Calculated properties

Q: What does DFT (LDA) give for In4TeSe2S (space group Cm) (-3% biaxial strain in the (100) plane)?
A: The volume is 27.9 Å³ per atom.

Q: What does DFT-HSE06 give for Sc2SSe2 (space group Immm) (+1.5% biaxial strain in the (001) plane)?
A: The theoretical band gap is 1.41 eV.

Task: estimate the DFT-r2SCAN result for InGa3As3Sb (space group Pm) (remark: without LO-TO splitting).
Answer: top optical phonon 247 cm⁻¹

Q: What does DFT-PBEsol give for MgIn2SnAs4 (space group I-42m) (at 2 GPa)?
A: The volume is 26.9 Å³ per atom.

Task: estimate the DFT-r2SCAN result for Ti4SiC2S (space group P-6m2).
Answer: density of states within about 0.2 eV of the Fermi level 0.363 states/eV per atom

Measurements on Nb3Pt (Pm-3n) find a volume of 17.16 Å³/atom (diffraction).
Q: What does vdW-DF-cx give for Cr3Si-type Nb3Pt?
A: The volume is 17.0 Å³ per atom.

Q: What does DFT-r2SCAN give for Co5Al4Pb (space group P4/mmm)?
A: The lowest optical phonon at the zone centre (negative if imaginary) is 35.93 cm⁻¹.

Task: estimate the HISS result for NiAs-type titanium monosulphide.
Answer: density of states within about 0.2 eV of the Fermi level 0.336 states/eV per atom and mean Fermi velocity 3.278 10⁵ m/s